DD-r2SCANH predicts that RbMg4PAs2 in P4/mmm, No. 123 has a calculated smallest direct gap of 2.233 eV.
HSE06 gives Zn8SeTe7 in Fmm2 a calculated smallest direct gap of 2.164 eV.
HSE06 gives AuAgCl6 in P312, No. 149 (pressurized to 1 GPa) a calculated smallest direct gap of 1.257 eV.
HSE06 predicts that AgC2N3 in Pnma, No. 62 (under biaxial strain of -3% in the (001) plane) has a calculated smallest direct gap of 4.934 eV.
mBJ gives BaBiSbO6 in P312, No. 149 a calculated smallest direct gap of 3.179 eV.
rMGGAC predicts that C24H10F24N10Ir2 in P-1, No. 2 has a calculated smallest direct gap of 3.368 eV.
HSE06+D3 predicts that C6H3I2NO3 in P-1, No. 2 has a calculated smallest direct gap of 2.847 eV and a hole mass (harmonic mean over directions) of 1.418 m_e.
PBEsol predicts that palmierite-type Ba3Nb2O8 in R-3m has a calculated smallest direct gap of 4.697 eV.
r2SCANh predicts that ordered Na0.25Li0.75AuBr2 in R-3m, No. 166 has a calculated smallest direct gap of 3.904 eV.
rev-vdW-DF2 gives Sb2Se2Te in R3m, No. 160 a calculated smallest direct gap of 0.308 eV.
sX-LDA gives Pb3Ge5Se2Te6 in Cm, No. 8 a calculated smallest direct gap of 0.622 eV.
DSH predicts that Li3AuI4 in Amm2, No. 38 has a calculated smallest direct gap of 4.043 eV.
PBEsol gives SrAg2Te2 in I4/mmm, No. 139 a calculated smallest direct gap of 0.439 eV.
HSE06 gives Sr2LaTaO6 in R-3, No. 148 a calculated smallest direct gap of 5.468 eV, a shear modulus (Hill average) of 52.02 GPa, a Young's modulus (Hill average) of 137.8 GPa, an elastic constant C11 of 234.5 GPa, an elastic constant C12 of 110.9 GPa and an elastic constant C13 of 76.02 GPa.
GW (G0W0 from r2SCAN) gives gurimite (Ba3V2O8) a calculated smallest direct gap of 6.462 eV. In the lab, it shows an optical gap of 4.0 eV (rhombohedral, fundamental absorption boundary, optical absorption).
LDA gives W2MoSe6 in P-6m2 a calculated smallest direct gap of 1.334 eV.
DD-RSH-CAM gives Bi2WO6 in Aea2, No. 41 (under biaxial strain of +2% in the (100) plane) a calculated smallest direct gap of 4.453 eV.
r²SCAN gives ordered Cd0.8Zn0.2O in R3m, No. 160 (pressurized to 8 GPa) (remark: doubtful: the gap is so narrow that the bands may be crossed or inverted) a calculated smallest direct gap of 0.054 eV. When Cd0.8Zn0.2O (alloy, Fm-3m) is measured, the optical gap is 2.52 eV (film, Optical gap).
MS2 predicts that K2SrCdSb2 in P-4m2, No. 115 (using the Rb2SrCdSb2 cell parameters) has a calculated smallest direct gap of 0.735 eV.
TPSS gives PbHg3SSe3 in P3m1, No. 156 (under biaxial strain of -3% in the (0001) plane) (remark: doubtful: the gap is so narrow that the bands may be crossed or inverted) a calculated smallest direct gap of 0.083 eV.
HSE06 predicts that Al6As5Sb in P3m1, No. 156 has a calculated smallest direct gap of 1.609 eV.
SCAN0 predicts that BaGa2B2O7 in R32 has a calculated smallest direct gap of 6.773 eV.
r2SCAN0 predicts that In3Ga2BSb6 in P3m1, No. 156 (remark: doubtful: the run may have ended in a false, metastable or unconverged electronic or spin state) has a calculated smallest direct gap of 0.577 eV.
mBJ gives Ca8Te3SeCl8 in C2/m, No. 12 a calculated smallest direct gap of 2.952 eV.